Computed values

We ran GGA-PBEsol on Sr2Zn3Al5 [P-4m2] and found that its lowest zone-center optical phonon frequency (negative if imaginary) is 70.08 cm-1. When Al3NiCu2 [P4mm] is calculated with GGA-PBEsol, the ΔHf is -0.32 eV/atom. In the lab, unstrained CsCoCl3 (P63/mmc) shows a volume of 27.09 Å³/atom (diffraction). When cesium cobalt trichloride [#194] (biaxial ε∥ = +1.5%, (0001) plane) is calculated with MACE-MPA-0 (machine-learned potential), the atomic volume is 29.1 Å3/atom. When ordered In1.5Al0.5NAs [#25] (with the lattice vectors of In3AlN2P2) is calculated with r²SCAN, the avg. NN distance rNN is 2.180 Å and the mean As-site bond distance (CN = 4) is 2.481 Å. When TlLa2NaSe4 [#10] is calculated with r²SCAN (remark: doubtful), the electron band mass is 0.76 m0. We ran GGA-PBEsol on ordered CsCaAs0.25P0.25Sb0.5 [#39] and found that its atomic volume is 38.4 Å3/atom. When SnGe4Si7 [P3m1] (+3% biaxial strain in the (0001) plane) is calculated with r²SCAN, the energy relative to the unstrained structure is 22.11 meV/atom and the average in-plane normal stress (+ tensile, − compressive) is 5.194 GPa. We ran GGA-PBEsol on GaNa3I4 [#139] and found that its ΔHf is -1.17 eV/atom. When AuK5Cl4 [#12] is calculated with PET-OMAD-S+D3(BJ) (machine-learned potential), the Hill-averaged shear modulus GH is 9.44 GPa, the E_Hill is 24.73 GPa, the ν_VRH is 0.310, the longitudinal wave velocity of the polycrystalline aggregate is 3.382 km/s, the shear sound speed (polycrystalline) is 1.776 km/s and the elastic-constant Debye temperature TD is 191.1 K. We ran r²SCAN on Cu3CoSc4 [#123] and found that its average DOS within approximately ±0.2 eV of the Fermi level is 0.644 states/eV per atom, its spin polarization around the Fermi energy is 7.81 %, its Hill-averaged shear modulus GH is 47.82 GPa, its E_Hill is 123.1 GPa, its elastic stiffness coefficient c11 is 156.4 GPa and its elastic stiffness coefficient c12 is 63.72 GPa. When FeScC2 [#38] is calculated with HSE (remark: doubtful: it includes the strain energy of another functional's geometry), the ΔHf is -0.13 eV/atom. We ran DFT-LDA on AlCuNiAg [#47] and found that its average DOS within approximately ±0.2 eV of the Fermi level is 0.397 states/eV per atom and its mean Fermi speed is 6.271 10⁵ m/s. When Cu2BaGeS4 [#23] is calculated with r²SCAN, the lowest zone-center optical phonon frequency (negative if imaginary) is 34.96 cm-1. We ran PET-OMat-S (machine-learned potential) on Cu3Pt2Co2 [#107] (remark: without LO-TO splitting) and found that its highest Γ-point phonon frequency is 250 cm-1. When CuAg [#166] is calculated with vdW-DF-cx, the atomic volume is 14.3 Å3/atom. When Sn2CoLi4S7 [#5] is calculated with WC (remark: doubtful: the result may owe much to the strain of another method's geometry), the mh* (harmonic average over directions) is 4.000 m0. We ran r²SCAN on VCs3Te4 [#217] and found that its ΔHf is -0.95 eV/atom. When ordered In0.25Al0.75P0.25As0.75 [#25] is calculated with r²SCAN, the atomic volume is 23.5 Å3/atom. When IrPb6O [#162] is calculated with GGA-PBEsol, the incompressibility is 47 GPa. We ran v2-sregTM on manganese tetraboride [#71] (applied [001]–[100] shear of +4.5%) and found that its average DOS within approximately ±0.2 eV of the Fermi level is 0.117 states/eV per atom, its spin polarization around the Fermi energy is -21.11 % and its maximum spin magnetic moment on a single atom is 0.621 μ_B. When Ga2SbBi [#115] is calculated with r²SCAN, the incompressibility is 48 GPa. When CuCPS [R3m] (R3m order with 55% unlike pairs) is calculated with r²SCAN, the atomic volume is 20.1 Å3/atom. We ran PET-OMat-S (machine-learned potential) on IrRbCsCl4Br2 [#119] and found that its lowest zone-center optical phonon frequency (negative if imaginary) is 31.00 cm-1. In the lab, InN (P63mc) shows a band gap of 0.7 eV (photoluminescence). When rock-salt InN [Fm-3m] is calculated with rSCAN, the theoretical smallest valence-to-conduction band gap at the same k-point is 1.280 eV. When orthorhombic ZnGeN2 [Pna21] (+2.25% uniaxial strain along [100], other dimensions held) is calculated with r²SCAN, the avg. NN distance rNN is 1.913 Å, the shortest N nearest-neighbour distance is 1.864 Å and the maximum first-shell bond length around nitrogen is 2.068 Å. When RaLi2GeSe4 [#121] (ε_[100] = -1.6%, uniaxial) is calculated with HSE, the atomic volume is 26.6 Å3/atom. We ran HSE06+D3 on C5H12O4 [#82] and found that its theoretical smallest valence-to-conduction band gap at the same k-point is 6.958 eV and its mh* (harmonic average over directions) is 3.005 m0. When C7H4Cl2O [#4] ((001) plane strained biaxially by +3%, remaining dimensions unchanged) is calculated with HSE06+D3, the theoretical energy gap is 3.89 eV. We ran SevenNet-l3i5 (machine-learned potential) on ordered W0.5Mo0.5Co4Al [#156] (remark: without LO-TO splitting) and found that its highest Γ-point phonon frequency is 369 cm-1. We ran DFT-LDA on C24H12B2N4S4 [P-1] (at 2 GPa) (remark: without LO-TO splitting) and found that its highest Γ-point phonon frequency is 3176 cm-1. When Mn3Ta4 [#139] is calculated with PET-OMat-S (machine-learned potential), the elastic stiffness coefficient c44 is 90.18 GPa, the ν_VRH is 0.303, the longitudinal wave velocity of the polycrystalline aggregate is 5.060 km/s, the shear sound speed (polycrystalline) is 2.689 km/s and the elastic-constant Debye temperature TD is 363.4 K. We ran r²SCAN on Tl2ZnTa [#123] and found that its mass per unit volume is 13.55 g/cm3, its avg. NN distance rNN is 3.015 Å, its unit-cell edge length a is 4.427 Å, its c is 4.095 Å and its mean Tl-site bond distance (CN = 12) is 3.054 Å.